DFT results

Ni5Co2Sn [I4/mmm]; DFT-PBEsol; lattice parameter a: 3.579 Å; c: 14.29 Å; theoretical density: 9.616 g cm⁻³; ⟨d_NN⟩: 2.450 Å; shortest bond length from Sn to its first coordination sphere: 2.531 Å; longest Sn–neighbour distance in the first coordination sphere: 2.627 Å
rhombohedral NaBrF2 [R-3m], under 15 GPa; DFT-HSE06; lattice parameter a: 3.340 Å; c: 17.41 Å; theoretical density: 4.174 g cm⁻³; ⟨d_NN⟩: 1.986 Å; shortest bond length from F to its first coordination sphere: 1.929 Å; longest F–neighbour distance in the first coordination sphere: 1.929 Å
monoclinic Ni4In3Sn3 [P2/c]; DFT-r2SCAN; lattice parameter a: 5.271 Å; lattice constant b: 8.866 Å; c: 7.674 Å; theoretical density: 8.662 g cm⁻³; ⟨d_NN⟩: 2.622 Å; β (conventional cell): 90.20 deg
monoclinic Cu2HgGeSeTe3 [Cm], (001)-plane biaxial strain: +2.4%; DFT-r2SCAN; lattice parameter a: 8.816 Å; lattice constant b: 8.835 Å; c: 7.165 Å; theoretical density: 6.458 g cm⁻³; ⟨d_NN⟩: 2.539 Å; shortest bond length from Hg to its first coordination sphere: 2.803 Å
monoclinic NiCu2 [C2/m], under 16 GPa; DFT-r2SCAN; lattice parameter a: 8.082 Å; lattice constant b: 2.444 Å; c: 6.886 Å; theoretical density: 10.02 g cm⁻³; ⟨d_NN⟩: 2.414 Å
orthorhombic La4PtSe3 [Cmmm], +1% [010] uniaxial strain; DFT-r2SCAN; lattice parameter a: 8.704 Å; lattice constant b: 12.53 Å; c: 4.227 Å; theoretical density: 7.112 g cm⁻³; ⟨d_NN⟩: 3.001 Å; shortest bond length from Se to its first coordination sphere: 3.034 Å
Ba2MgAgAl4 [C2/m]; DFT-r2SCAN; lattice parameter a: 12.81 Å; lattice constant b: 4.536 Å; c: 8.067 Å; theoretical density: 3.746 g cm⁻³; ⟨d_NN⟩: 2.909 Å; β (conventional cell): 103.3 deg
rhombohedral Ga5N4Sb [R3m], (0001)-plane biaxial strain: +1%; r2SCAN+rVV10; lattice parameter a: 3.201 Å; c: 49.68 Å; theoretical density: 5.948 g cm⁻³; ⟨d_NN⟩: 2.029 Å; shortest bond length from Sb to its first coordination sphere: 2.699 Å; longest Sb–neighbour distance in the first coordination sphere: 2.699 Å
C8H32N4O16P4 [I-4], at 4 GPa; r2SCAN+D3(BJ); lattice parameter a: 9.956 Å; c: 9.733 Å; theoretical density: 1.942 g cm⁻³; ⟨d_NN⟩: 1.166 Å; shortest bond length from N to its first coordination sphere: 1.030 Å; longest N–neighbour distance in the first coordination sphere: 1.040 Å; vs lab value: C8H32N4O16P4 (I-4) at ambient pressure: a = 10.746, c = 10.071 Å (diffraction structure refinement)
trigonal CoCu3Sn4 [P-3m1]; DFT-r2SCAN; lattice parameter a: 4.033 Å; c: 10.25 Å; theoretical density: 8.334 g cm⁻³; ⟨d_NN⟩: 2.585 Å
Ti2IrGe2 [P4/mbm]; DFT-r2SCAN; lattice parameter a: 6.287 Å; c: 3.939 Å; theoretical density: 9.240 g cm⁻³; ⟨d_NN⟩: 2.514 Å
tetragonal BaSrMnZn2As2O2 [I4mm], (001)-plane biaxial strain: +0.5%; DFT-r2SCAN; lattice parameter a: 4.201 Å; c: 19.04 Å; theoretical density: 5.856 g cm⁻³; ⟨d_NN⟩: 2.441 Å; shortest bond length from Sr to its first coordination sphere: 2.625 Å; longest Sr–neighbour distance in the first coordination sphere: 2.625 Å
tetragonal Sr2OTe [P4/nmm], under 2 GPa; DFT-HSE06; lattice parameter a: 4.728 Å; c: 9.381 Å; theoretical density: 5.049 g cm⁻³; ⟨d_NN⟩: 2.631 Å; shortest bond length from Sr to its first coordination sphere: 2.342 Å; longest Sr–neighbour distance in the first coordination sphere: 2.490 Å
monoclinic C10H10Br2N2Pd [C2/m], (100)-plane biaxial strain: -2%; r2SCAN+rVV10; lattice parameter a: 7.604 Å; lattice constant b: 14.32 Å; c: 5.340 Å; theoretical density: 2.436 g cm⁻³; ⟨d_NN⟩: 1.252 Å; shortest bond length from H to its first coordination sphere: 1.082 Å
Ta2Co2Al [P4/mbm]; DFT-r2SCAN; lattice parameter a: 6.822 Å; c: 3.059 Å; theoretical density: 11.82 g cm⁻³; ⟨d_NN⟩: 2.504 Å; shortest bond length from Co to its first coordination sphere: 2.460 Å; longest Co–neighbour distance in the first coordination sphere: 2.681 Å
monoclinic C10H2Cl2O2S2 [P2_1/c], under 8 GPa; r2SCAN+D3(BJ); lattice parameter a: 3.349 Å; lattice constant b: 18.56 Å; c: 12.62 Å; theoretical density: 2.466 g cm⁻³; ⟨d_NN⟩: 1.345 Å; shortest bond length from H to its first coordination sphere: 1.070 Å; vs lab value: C10H2Cl2O2S2 (P21/c): a = 3.851, b = 19.822, c = 13.742 Å (single crystal, 100 K, single-crystal X-ray diffraction, on the paper's own axes)
monoclinic NiCu6 [C2/m], -1.5% [010] uniaxial strain; DFT-r2SCAN; lattice parameter a: 8.347 Å; lattice constant b: 2.480 Å; c: 7.622 Å; theoretical density: 9.318 g cm⁻³; ⟨d_NN⟩: 2.480 Å; shortest bond length from Ni to its first coordination sphere: 2.480 Å
Pb3Sn3S4Se2 [C2/m]; DFT-PBEsol; lattice parameter a: 18.17 Å; lattice constant b: 4.162 Å; c: 8.333 Å; theoretical density: 6.846 g cm⁻³; ⟨d_NN⟩: 2.902 Å; β (conventional cell): 103.4 deg
Cu2Ga2STe3 [P1], P1 order with 50% unlike pairs; DFT-HSE06; lattice parameter a: 5.912 Å; lattice constant b: 5.879 Å; c: 7.189 Å; theoretical density: 5.604 g cm⁻³; ⟨d_NN⟩: 2.434 Å
monoclinic BaSCl [C2/m]; DFT-r2SCAN; lattice parameter a: 6.784 Å; lattice constant b: 6.674 Å; c: 8.018 Å; theoretical density: 3.820 g cm⁻³; ⟨d_NN⟩: 2.735 Å; β (conventional cell): 101.1 deg
orthorhombic TaTi2C [Cmmm]; DFT-PBEsol; lattice parameter a: 4.420 Å; lattice constant b: 8.534 Å; c: 2.977 Å; theoretical density: 8.537 g cm⁻³; ⟨d_NN⟩: 2.098 Å
orthorhombic Ti2Sb2TeSe [Imm2], under 0.5 GPa; DFT-r2SCAN; lattice parameter a: 3.693 Å; lattice constant b: 5.647 Å; c: 12.78 Å; theoretical density: 6.805 g cm⁻³; ⟨d_NN⟩: 2.732 Å; shortest bond length from Te to its first coordination sphere: 2.766 Å
Bi2RuTiO6 [C2/m], at 4 GPa; DFT-r2SCAN; lattice parameter a: 5.910 Å; lattice constant b: 5.403 Å; c: 7.756 Å; theoretical density: 8.914 g cm⁻³; ⟨d_NN⟩: 2.026 Å; shortest bond length from O to its first coordination sphere: 1.908 Å
tetragonal Ag4Mg5Tl [P4/mmm], (001)-plane biaxial strain: +3%; DFT-r2SCAN; lattice parameter a: 3.389 Å; c: 16.98 Å; theoretical density: 6.447 g cm⁻³; ⟨d_NN⟩: 2.909 Å; shortest bond length from Mg to its first coordination sphere: 2.875 Å; longest Mg–neighbour distance in the first coordination sphere: 3.389 Å